{"formula": "Ba₂N (dibarium nitride)", "sg": "R3̄m", "xc": "LDA", "ΔHf [eV atom⁻¹]": -0.86}
{"formula": "ordered Hf₀.₂₅Zr₀.₂₅Ti₀.₅O₂", "sg": "Pm", "case": "+1.6% biaxial strain in the (001) plane", "xc": "HSEsol", "calculated smallest valence-to-conduction band gap at the same k-point [eV]": 4.870}
{"formula": "Zn2SSe", "sg": "R3m", "case": "at 3 GPa", "xc": "GGA-PBEsol", "relative enthalpy ΔH vs. the P3m1 polymorph [meV per atom]": -1.79}
{"formula": "ordered Sn₀.₅Ge₀.₅OSe", "sg": "Cmmm", "case": "on the lattice of SnGeO2S2", "xc": "GGA-PBE", "mean distance to the closest neighbouring atom [angstrom]": 2.161, "mean distance between the selenium site and the 3 closest atoms [angstrom]": 2.436}
{"formula": "Sb₂S₃ (antimony(III) sulfide)", "sg": "C2/m", "case": "+3% biaxial strain in the (001) plane", "xc": "r2SCAN+D3(BJ)", "V/N [A^3/atom]": 26.2, "observed": "unstrained Sb2S3 (Pnma): volume = 24.37 Å³/atom (diffraction)"}
{"formula": "Pt₂Hg₃Sn", "sg": "R3m", "case": "on the lattice of Pt2In3Sn", "xc": "GGA-PBE", "mean distance to the closest neighbouring atom [angstrom]": 2.772, "mean distance between the mercury site and the 4 closest atoms [angstrom]": 2.835}
{"formula": "ordered Ga₀.₇₅Al₀.₂₅N", "sg": "P3m1", "case": "+2% biaxial strain in the (0001) plane", "xc": "PBE+D4", "calculated smallest valence-to-conduction band gap at the same k-point [eV]": 2.134, "observed": "Ga0.75Al0.25N (alloy, P63mc): band gap = 3.95 eV (film, 106 nm, 300 K, spectroscopic ellipsometry)"}
{"formula": "SnO₂ (tin(IV) oxide)", "case": "isolated sheet", "xc": "HSEsol", "IP [eV]": 9.65}
{"formula": "vacancy-ordered double perovskite cesium hexaiodostannate(IV)", "case": "+0.75% biaxial strain in the (001) plane", "xc": "HSEsol", "calculated VBM–CBM gap [eV]": 0.63}
{"formula": "In2GaBAs4", "sg": "I-4", "case": "-2% biaxial strain in the (100) plane", "xc": "GGA-PBEsol", "V/N [A^3/atom]": 21.9}
{"formula": "1T-Li₂MnO₂", "xc": "GGA-PBEsol", "magnetization M [μB/atom]": 1.00}
{"formula": "Ga8P7Sb", "sg": "Cm", "xc": "GGA-PBE", "V/N [A^3/atom]": 21.9}
{"formula": "ordered Hf₀.₅Zr₀.₅O₂", "sg": "P4̄m2", "case": "-0.8% uniaxial strain along [110]", "xc": "GGA-PBE", "εs": 107.1, "observed": "Hf0.5Zr0.5O2 (alloy, mixed orthorhombic/tetragonal): static permittivity = 61 (298 K, 10 nm ALD film, oxygen-deficient (0.1 s ozone dose), 1 kHz, zero bias, small-signal capacitance)"}
{"formula": "NaTiSSe", "sg": "Pmm2", "xc": "HSE", "largest on-site spin moment [μ_B]": 0.965}
{"formula": "Ti₂PtS₃Se₃", "case": "isolated sheet", "xc": "GGA-PBE", "EA [eV]": 5.23}
{"formula": "MgCu₂ Laves phase", "case": "at 10 GPa", "xc": "EAM (force field)", "V/N [A^3/atom]": 14.1, "observed": "MgCu2 (Fd-3m) at ambient pressure: volume = 14.42 Å³/atom (diffraction)"}
{"formula": "ThPt₂Ge₂", "sg": "P4/nmm", "case": "+2% biaxial strain in the (001) plane", "xc": "r2SCAN+D3(BJ)", "remark": "doubtful", "E_strain [meV per atom]": 7.864}
{"formula": "Sr4MgZr3O10", "sg": "I-4m2", "case": "on the lattice of Sr4MgTi3O10", "xc": "GGA-PBE", "remark": "doubtful: the average over energy may be far from the value at the Fermi level itself, and can even change the other way", "electronic DOS in a window of about ±0.4 eV centered on the Fermi energy [states/eV per atom]": 0.247}
{"formula": "Li₃AlAs₂Mo₂O₁₄", "sg": "P1̄", "case": "-1.2% uniaxial strain along [001]", "xc": "GGA-PBE", "V/N [A^3/atom]": 11.5, "observed": "unstrained Li3AlAs2Mo2O14 (P-1): volume = 11.31 Å³/atom (298 K, diffraction)"}
{"formula": "Al", "sg": "Fm-3m", "case": "+2% uniaxial strain along [111], other dimensions held", "xc": "r²SCAN", "electronic DOS in a window of about ±0.2 eV centered on the Fermi energy [states/eV per atom]": 0.370, "average Fermi velocity [10⁵ m/s]": 15.62}
{"formula": "1T-HfS2", "sg": "P-3m1", "xc": "optB88-vdW", "lowest optical phonon frequency at Γ (imaginary shown as negative) [1/cm]": 145.6}
{"formula": "AlB₂As₃", "sg": "P3̄m1", "case": "at 1.5 GPa", "xc": "LDA", "V/N [A^3/atom]": 15.4}
{"formula": "NbZrTi2O8", "sg": "I-4m2", "xc": "SevenNet-0 (machine-learned potential)", "elastic stiffness coefficient c44 [GPa]": 14.19}
{"formula": "TiSeTe", "case": "isolated sheet", "xc": "GGA-PBEsol", "mean distance to the closest neighbouring atom [angstrom]": 2.597, "thickness d from the bottommost to the topmost atom [angstrom]": 3.292, "a [angstrom]": 3.565, "mean distance between the titanium site and the 6 closest atoms [angstrom]": 2.640}